{"compound": "orthorhombic MgSiN2", "space_group": "Pna21", "system": "Be substituting for Mg, 1 in 8", "method": "r2SCAN+rVV10", "remark": "doubtful: the cell isn't fully relaxed", "calculated largest spacing between adjacent energy levels near the Fermi level [eV]": 4.816, "calculated E_gap (HOMO-LUMO) [eV]": 4.816, "observed": "undoped MgSiN2 (wurtzite-type superstructure, orthorhombic, Pna21): band gap = 5.6 eV (powder, X-ray absorption and emission spectroscopy)"}
{"compound": "TiTaPt2Al4", "space_group": "Pmm2", "system": "neutral Pt vacancy (next to 6 Al, 2 Pt, 2 Ta and 2 Ti), 32-atom cell, from the pure elements", "method": "HSE06", "remark": "doubtful: it includes the strain energy of another functional's geometry", "formation energy E_f [eV]": 3.1}
{"compound": "ZnGeO3 ilmenite", "system": "Ge-site Co (Co_Ge), on 1 of 8 sublattice sites", "method": "r²SCAN", "net magnetic moment of the simulation cell (spin only) [μB]": 5, "largest local magnetic moment (spin contribution) [μB]": 3.186}
{"compound": "Po", "space_group": "Pm-3m", "system": "(311) surface, 8.0 Å film", "method": "HSE06", "remark": "doubtful: it includes the strain energy of another functional's geometry", "E_surf [J m⁻²]": 0.2}
{"compound": "CaNi4Sb2", "space_group": "P42/mnm", "method": "MACE-MPA-0 (machine-learned potential)", "C44 [GPa]": 50.92, "VRH Poisson's ratio": 0.341, "longitudinal wave velocity of the polycrystalline aggregate [km/s]": 4.567, "transverse sound velocity v_t of the polycrystalline aggregate [km/s]": 2.241, "Debye temperature Θ_D from the average sound velocity [K]": 294.8}
{"compound": "Sc2Ge", "space_group": "P4/nmm", "system": "(001) surface, 14.8 Å film", "method": "r²SCAN", "average nearest-neighbour interatomic distance [angstrom]": 2.866, "geometric slab thickness excluding atomic radii [angstrom]": 12.53, "min. internuclear distance [angstrom]": 2.805}
{"compound": "ZrAgZn2(110) surface", "space_group": "Fm-3m, No. 225", "system": "film 11.3 angstroms in thickness", "method": "PBEsol", "electronic density of states near the Fermi level (within about 0.2 eV) [states/eV per atom]": 0.553}
{"compound": "SrMg2CrN4", "space_group": "Pmn21, No. 31", "system": "N-site P (P_N) (site 1 of 3), on 1 of 16 sublattice sites", "method": "HSE06", "lattice constant a [angstrom]": 7.119, "lattice constant b [angstrom]": 5.853, "c-axis lattice parameter [angstrom]": 5.458, "average distance from the dopant site to its nearest neighbor [angstrom]": 2.212, "volume change per atom [%]": 4.966}
{"compound": "CdCl2-type CoCl2", "system": "two-dimensional structure, 1 layer thick", "method": "rev-vdW-DF2", "cleaving energy [J m⁻²]": 0.2}
{"compound": "ScHfRuCo", "space_group": "F-43m, No. 216", "system": "Co-site Ir (Ir_Co), on 1 of 8 sublattice sites", "method": "PBEsol", "remark": "doubtful", "net magnetic moment of the simulation cell (spin only) [μB]": 0.869}
{"compound": "ZrPd2In", "space_group": "Fm-3m, No. 225", "method": "PBEsol+DMFT", "maximum long-time d-shell magnetic moment in the paramagnetic phase [μB]": 0.006, "largest instantaneous d-electron local moment [μB]": 0.757, "mass enhancement factor": 1.015}
{"compound": "NaAg3ZrSe4", "space_group": "P-43m, No. 215", "method": "GAM", "hole effective mass (harmonic mean over directions) [m_0]": 0.778, "Hill-averaged shear modulus G_H [GPa]": 8.57, "VRH-averaged elastic modulus E [GPa]": 22.65, "C11 [GPa]": 36.81, "C12 [GPa]": 13.39, "C44 [GPa]": 6.93}
{"compound": "ordered Cd0.5Hg0.5O", "space_group": "Pmmn, No. 59", "method": "LDA", "electronic density of states near the Fermi level (within about 0.4 eV) [states/eV per atom]": 0.309}
{"compound": "Ba3LaSn2O9", "space_group": "P-3m1", "system": "Al substituting for Sn, 1 in 4", "method": "r2SCAN+SOC", "electronic density of states near the Fermi level (within about 0.4 eV) [states/eV per atom]": 0.695}
{"compound": "Au8Ag3In2", "space_group": "Cmmm, No. 65", "system": "neutral interstitial H atom (H_i), 26-atom simulation cell", "method": "r²SCAN", "electronic density of states near the Fermi level (within about 0.4 eV) [states/eV per atom]": 0.291}
{"compound": "ScAl2Si(100) surface", "space_group": "I-4m2, No. 119", "system": "film 5.8 angstroms in thickness", "method": "r²SCAN", "E_surf [J m⁻²]": 1.3}
{"compound": "RuIr3", "space_group": "Pm-3m", "system": "(111) surface, 8.8 Å film", "method": "HSE06", "remark": "doubtful: it includes the strain energy of another functional's geometry", "E_surf [J m⁻²]": 2.8}
{"compound": "GaAl5P3As3", "space_group": "Pm, No. 6", "system": "neutral As vacancy (V_As) (site 1 of 3), 24-atom simulation cell", "method": "LDA", "remark": "doubtful", "net magnetic moment of the simulation cell (spin only) [μB]": 0.001, "largest local magnetic moment (spin contribution) [μB]": 0.000}
{"compound": "GeSi5(010) surface", "space_group": "P21/m, No. 11", "system": "H-terminated 7.7 Å slab", "method": "r2SCAN+rVV10", "surface energy referenced to the bulk and molecular H2 [J m⁻²]": 0.273}
{"compound": "La2Ru5Si4", "space_group": "Fmmm, No. 69", "method": "optB88-vdW", "electronic density of states near the Fermi level (within about 0.4 eV) [states/eV per atom]": 0.366}
{"compound": "Sc5Sb4Se(100) surface", "space_group": "Immm, No. 71", "system": "film 8.1 angstroms in thickness", "method": "HSE06", "calculated E_g [eV]": 0.0}
{"compound": "M-YNbO4", "system": "Nb-site Co (Co_Nb), on 1 of 4 sublattice sites", "method": "PBEsol+U", "calculated largest spacing between adjacent energy levels near the Fermi level [eV]": 1.373, "calculated E_gap (HOMO-LUMO) [eV]": 0.629, "observed": "undoped YNbO4 (C2/c): band gap = 4.1 eV (powder, absorption edge and luminescence excitation)"}
{"compound": "HfPdAgAl", "space_group": "F-43m", "system": "(110) surface, 9.1 Å film", "method": "MS-PBEl", "work function φ [eV]": 4.0}
{"compound": "Co8Ni2Pt", "space_group": "C2/m, No. 12", "method": "SOGGA", "electronic density of states near the Fermi level (within about 0.4 eV) [states/eV per atom]": 1.133, "spin polarisation in the vicinity of the Fermi level [%]": -65.94, "largest local magnetic moment (spin contribution) [μB]": 1.713}
{"compound": "Li4HfTi3Rh4Pb4", "space_group": "P-43m", "method": "PBEsol", "lowest photon energy hν with α ≥ 10 μm⁻¹ [eV]": 1.418, "reflectivity at 589 nm [%]": 59.20, "589 nm refractive index": 4.848, "Im(ñ) at 589 nm": 3.650, "193 nm refractive index": 1.250, "Im(ñ) at 193 nm": 2.222}
{"compound": "Y6RuGa2", "space_group": "P-62m, No. 189", "method": "SevenNet-l3i5 (machine-learned potential)", "minimum optical phonon frequency ω_min at the Γ point (imaginary modes negative) [cm-1]": 55.35}
{"compound": "Y4CoCu3", "space_group": "Pmm2, No. 25", "method": "r2SCAN+rVV10", "electronic density of states near the Fermi level (within about 0.4 eV) [states/eV per atom]": 0.797}
{"compound": "Zr2PtPdAl2", "space_group": "P-6m2, No. 187", "system": "neutral Pt vacancy (V_Pt), 36-atom simulation cell", "method": "r²SCAN", "average outward relaxation of the first-neighbor shell around the defect [angstrom]": -0.003, "max. displacement of host atoms [angstrom]": 0.296}
{"compound": "WRh2(001) surface", "space_group": "I41/amd, No. 141", "system": "film 5.7 angstroms in thickness", "method": "SG4", "electronic density of states near the Fermi level (within about 0.2 eV) [states/eV per atom]": 1.252}
{"compound": "NbAu2Zn3", "space_group": "P4/mmm, No. 123", "method": "HSE06", "electronic density of states near the Fermi level (within about 0.4 eV) [states/eV per atom]": 0.335}
{"compound": "Nb3B4(100) surface", "space_group": "Immm, No. 71", "system": "film 6.3 angstroms in thickness", "method": "r2SCAN+SOC", "remark": "doubtful: it includes the strain energy of another functional's geometry", "E_surf [J m⁻²]": 3.3}
{"compound": "Sb3Se4", "space_group": "C2/m, No. 12", "system": "two-dimensional structure, 2-layer slab", "method": "LDA", "remark": "doubtful: the cells may differ in a second way, such as a distortion that only some of them made, so their differences needn't come from the stated change", "electronic density of states near the Fermi level (within about 0.2 eV) [states/eV per atom]": 0.241}